Simulation summary

| Crystal | Space group | System | measured | Method | Remark | Theoretical energy band gap [eV] |
|---|---|---|---|---|---|---|
| CaMgF2I2 | R-3m | - | - | PBEsol+D3 | - | 3.11 |
| Pb3Zr2TiO9 | Cm | - | - | HSEsol | - | 4.11 |
| CdSe2Zn | P3m1, no. 156 | at a pressure of 2 GPa | CdSe2Zn (alloy, F-43m) at ambient pressure: band gap 2.1 eV (experimental value quoted from Adachi's 2009 compilation) | DFT (r2SCAN) | - | 1.31 |
| W3MoN4 | Pmm2 | -0.8% biaxial strain in the (100) plane | - | optB88-vdW | - | 0.00 |
| SeSnTeZn | R3m, no. 160 | - | - | DFT-PBEsol | - | 0.00 |
| HfTi3O8 | P2/m | -2.4% biaxial strain in the (001) plane | - | GFN1-xTB (tight binding) | - | 1.47 |
| Au2Br5ClCs2 | Fmm2, no. 42 | +3% biaxial strain parallel to (001), zero out-of-plane strain | - | HSE06@PBE | - | 1.63 |
| NbSn2Tl | P63mc, no. 186 | lattice parameters set to TlNbGe2 values | - | DFT-PBE | - | 0.00 |
| cubic O3SnSr | Pm-3m, no. 221 | - | O3SnSr (Pnma): band gap 3.88 eV (powder, optical absorption edge) | PBE0@PBE | - | 3.86 |
| Bi4GeSnTe8 | C2/m, no. 12 | -2.25% biaxial strain parallel to (001), zero out-of-plane strain | - | r2SCAN+rVV10 | - | 0.00 |
| Fe3Mn3O8 | R-3m, no. 166 | - | - | hybrid DFT (HSE06) | not the ground state | 0.00 |
| La2PbTiO6 | R-3 | +3.6% biaxial strain in the (0001) plane | - | DFT-PBE | - | 2.11 |
| rock salt PbTe | Fm-3m, no. 225 | - | band gap 0.3 eV (approximate) | GW (G0W0 from PBEsol) | - | 1.05 |
| MoSe6SnZr | P3m1, no. 156 | - | - | rev-vdW-DF2 | - | 0.00 |
| α-GaO4P | - | at a pressure of 4 GPa | GaO4P (P3121) at ambient pressure: band gap 7.1 eV | HSEsol | - | 6.91 |
| Ni5Ge3 | C2/c | -3% biaxial strain in the (100) plane | - | LAK | - | 0.00 |